Calculated properties

DFT-r2SCAN run on BaMg2 [Fd-3m, No. 227] finished: cell volume per atom = 34.3 Å^3/atom [experiment: BaMg2 (P63/mmc): volume 34.16 Å³/atom (diffraction)]
DFT-r2SCAN run on Li4HP5O15 [P-1, No. 2] finished: cell volume per atom = 10.4 Å^3/atom
r2SCAN+U run on Y4Ni3FeO12 [P-1, No. 2] finished: cell volume per atom = 10.8 Å^3/atom
DFT-r2SCAN run on Nb6Mo5Ga [Immm, No. 71] finished: cell volume per atom = 16.7 Å^3/atom
DFT-r2SCAN run on Sr3MoO6 [P2_1/c, No. 14] finished: cell volume per atom = 14.7 Å^3/atom
DFT-r2SCAN run on NiCo3As3S5 [R3, No. 146] finished: cell volume per atom = 14.5 Å^3/atom
r2SCAN+rVV10 run on FrPmSe2 [R-3m, No. 166] finished: cell volume per atom = 34.5 Å^3/atom
DFT-r2SCAN run on Pt4SnGe [C2/c] finished: cell volume per atom = 17.6 Å^3/atom